- HfPdMn (space group I4mm): PET-OMat-S (machine-learned potential) mean atomic volume 17 Å3/atom
- In₄AlAsSb₄ (space group R3m), -1% isotropic strain within the (0001) plane: PBEsol computed band-gap energy 0.0 eV
- PbCdF₄ (space group P4/mmm), at 20 GPa: M06-HF computed minimum direct band gap 12.06 eV
- LaPt₂P (space group Cmmm): r²SCAN mean atomic volume 20 Å3/atom
- ZrB₁₂ (space group Fm3̄m): SevenNet-0 (machine-learned potential) (remark: without LO-TO splitting) highest-frequency Γ mode without LO–TO splitting 1089 cm⁻¹; vs measured: highest zone-centre phonon 1090 cm⁻¹ (single crystal, polarised Raman scattering)
- Sn₂Si₄C₃Ge₃ (space group Pmm2), +2% isotropic strain within the (010) plane: MACE-MPA-0 (machine-learned potential) mean atomic volume 18 Å3/atom
- V₃B₂ (space group P4/mbm), -0.8% isotropic strain within the (001) plane: PBEsol (remark: doubtful: two programs disagree under PBEsol) reflectance at 589 nm 48.42 %, k (589 nm) 2.613, k (193 nm) 2.517
- Ag₅PS₄Cl₂ (space group Amm2): HSE06 computed band-gap energy 2.7 eV; vs measured: optical gap 2.71 eV (at room temperature, by diffuse reflectance)